At the G0W0 with the Bethe-Salpeter equation (from r²SCAN) level, CsTaCl6 (C2/c) shows a computed G0W0+BSE optical gap of 3.46 eV, an energy of the lowest-lying direct excitonic state at the G₀W₀+BSE level of 3.47 eV and a computed excitonic binding energy entering the optical bandgap of 1.79 eV.
According to G0W0 with the Bethe-Salpeter equation (from r²SCAN), MgSi(OH)6 (P21) (remark: estimated for the indirect exciton, with the direct one at 8.79 eV) has a computed G0W0+BSE optical gap of 8.68 eV.
According to G0W0 with the Bethe-Salpeter equation (from r²SCAN), monoclinic Ca3P3N7 (No. 13) (remark: estimated for the indirect exciton, with the direct one at 5.05 eV) has a computed G0W0+BSE optical gap of 4.93 eV.
According to G0W0 with the Bethe-Salpeter equation (from r²SCAN), rhombohedral scandium sulfate (Sc2(SO4)3) (No. 167) has a computed G0W0+BSE optical gap of 6.77 eV, an energy of the lowest-lying direct excitonic state at the G₀W₀+BSE level of 6.83 eV and a computed excitonic binding energy entering the optical bandgap of 1.64 eV.
According to G0W0 with the Bethe-Salpeter equation (from r²SCAN), orthorhombic KVO3·H2O (No. 62) has a computed G0W0+BSE optical gap of 3.16 eV, an energy of the lowest-lying direct excitonic state at the G₀W₀+BSE level of 3.24 eV and a computed excitonic binding energy entering the optical bandgap of 2.46 eV.
According to G0W0 with the Bethe-Salpeter equation (from r²SCAN), rhombohedral barium tetrahydroaluminate (BaAl2H8) (No. 166) (remark: estimated for the indirect exciton, with the direct one at 5.99 eV) has a computed G0W0+BSE optical gap of 5.67 eV.
At the G0W0 with the Bethe-Salpeter equation (from r²SCAN) level, orthorhombic MgPH2Br (No. 25) shows a computed G0W0+BSE optical gap of 4.59 eV, an energy of the lowest-lying direct excitonic state at the G₀W₀+BSE level of 4.59 eV and a computed excitonic binding energy entering the optical bandgap of 0.94 eV.
At the G0W0 with the Bethe-Salpeter equation (from r²SCAN) level, RbCaH3 (Pm-3m) shows a computed G0W0+BSE optical gap of 5.39 eV, an energy of the lowest-lying direct excitonic state at the G₀W₀+BSE level of 5.40 eV and a computed excitonic binding energy entering the optical bandgap of 0.81 eV.
According to G0W0 with the Bethe-Salpeter equation (from r²SCAN), cubic perovskite MgKBr3 (remark: estimated for the indirect exciton, with the direct one at 5.84 eV) has a computed G0W0+BSE optical gap of 5.37 eV.
At the G0W0 with the Bethe-Salpeter equation (from r²SCAN) level, orthorhombic AlMg2LiF8 (No. 35) shows a computed G0W0+BSE optical gap of 11.37 eV, an energy of the lowest-lying direct excitonic state at the G₀W₀+BSE level of 11.37 eV and a computed excitonic binding energy entering the optical bandgap of 1.58 eV.
According to G0W0 with the Bethe-Salpeter equation (from r²SCAN), hexagonal perovskite Nb4Ba5O15 has a computed G0W0+BSE optical gap of 3.87 eV, an energy of the lowest-lying direct excitonic state at the G₀W₀+BSE level of 3.87 eV and a computed excitonic binding energy entering the optical bandgap of 0.63 eV. Measurements on Nb4Ba5O15 (P-3m1) find a band gap of 3.59 eV (powder, UV-vis diffuse reflectance).
At the G0W0 with the Bethe-Salpeter equation (from r²SCAN) level, monoclinic BaH3N (No. 11) shows a computed G0W0+BSE optical gap of 4.43 eV, an energy of the lowest-lying direct excitonic state at the G₀W₀+BSE level of 4.43 eV and a computed excitonic binding energy entering the optical bandgap of 0.43 eV.
At the G0W0 with the Bethe-Salpeter equation (from r²SCAN) level, YIn3Cl6 (P21/c) (remark: estimated for the indirect exciton, with the direct one at 4.16 eV) shows a computed G0W0+BSE optical gap of 3.96 eV.
According to G0W0 with the Bethe-Salpeter equation (from r²SCAN), triclinic Sc2S3O11 (No. 2) has a computed G0W0+BSE optical gap of 5.71 eV, an energy of the lowest-lying direct excitonic state at the G₀W₀+BSE level of 5.74 eV and a computed excitonic binding energy entering the optical bandgap of 1.70 eV.
According to G0W0 with the Bethe-Salpeter equation (from r²SCAN), tetragonal Zn2KPS (No. 107) (remark: estimated for the indirect exciton, with the direct one at 3.00 eV) has a computed G0W0+BSE optical gap of 2.93 eV.
According to G0W0 with the Wannier-Mott model (from r²SCAN), K3Mg2PCl4 (R-3m) (remark: with the Wannier-Mott model standing in for that equation, estimated for the indirect exciton, with the direct one at 4.06 eV) has a computed G0W0+BSE optical gap of 3.95 eV.
According to G0W0 with the Bethe-Salpeter equation (from r²SCAN), cubic magnesium orthogermanate (Mg2GeO4) (No. 227) has a computed G0W0+BSE optical gap of 6.07 eV, an energy of the lowest-lying direct excitonic state at the G₀W₀+BSE level of 6.07 eV and a computed excitonic binding energy entering the optical bandgap of 0.45 eV. In experiments on Mg2GeO4 (spinel, Fd-3m), the optical gap is 5.1 eV (film, spectroscopic ellipsometry).
At the G0W0 with the Bethe-Salpeter equation (from r²SCAN) level, orthorhombic HfCs2O3 (No. 63) shows a computed G0W0+BSE optical gap of 5.38 eV, an energy of the lowest-lying direct excitonic state at the G₀W₀+BSE level of 5.39 eV and a computed excitonic binding energy entering the optical bandgap of 0.87 eV.
At the G0W0 with the Bethe-Salpeter equation (from r²SCAN) level, tetragonal SnHfBa2O6 (No. 139) shows a computed G0W0+BSE optical gap of 5.55 eV, an energy of the lowest-lying direct excitonic state at the G₀W₀+BSE level of 5.62 eV and a computed excitonic binding energy entering the optical bandgap of 0.39 eV.
According to G0W0 with the Wannier-Mott model (from r²SCAN), orthorhombic MgBaAsH (No. 31) (remark: with the Wannier-Mott model standing in for that equation, estimated for the indirect exciton, with the direct one at 2.95 eV) has a computed G0W0+BSE optical gap of 2.64 eV.
At the G0W0 with the Bethe-Salpeter equation (from r²SCAN) level, barite (barium sulfate) shows a computed G0W0+BSE optical gap of 8.55 eV, an energy of the lowest-lying direct excitonic state at the G₀W₀+BSE level of 8.59 eV and a computed excitonic binding energy entering the optical bandgap of 1.03 eV.
At the G0W0 with the Bethe-Salpeter equation (from r²SCAN) level, Rb2OSeCl4 (Cmcm) (remark: estimated for the indirect exciton, with the direct one at 4.01 eV) shows a computed G0W0+BSE optical gap of 3.84 eV.
According to G0W0 with the Bethe-Salpeter equation (from r²SCAN), triclinic ReInO4F2 (No. 1) (remark: estimated for the indirect exciton, with the direct one at 3.25 eV) has a computed G0W0+BSE optical gap of 3.06 eV.
According to G0W0 with the Bethe-Salpeter equation (from r²SCAN), Na3RhH4 (I4/mmm) has a computed G0W0+BSE optical gap of 1.65 eV, an energy of the lowest-lying direct excitonic state at the G₀W₀+BSE level of 1.67 eV and a computed excitonic binding energy entering the optical bandgap of 0.23 eV.
At the G0W0 with the Bethe-Salpeter equation (from r²SCAN) level, MgH(BH4) (I212121) (remark: estimated for the indirect exciton, with the direct one at 5.96 eV) shows a computed G0W0+BSE optical gap of 5.37 eV.
According to G0W0 with the Wannier-Mott model (from r²SCAN), cubic lithium zinc nitride (LiZnN) (No. 216) (remark: with the binding by the Wannier-Mott model) has a computed G0W0+BSE optical gap of 1.97 eV. Measurements on it find a band gap of 1.91 eV (at an unstated temperature).
According to G0W0 with the Bethe-Salpeter equation (from r²SCAN), AcF3 (P63/mmc) has a computed G0W0+BSE optical gap of 9.98 eV, an energy of the lowest-lying direct excitonic state at the G₀W₀+BSE level of 9.98 eV and a computed excitonic binding energy entering the optical bandgap of 0.70 eV.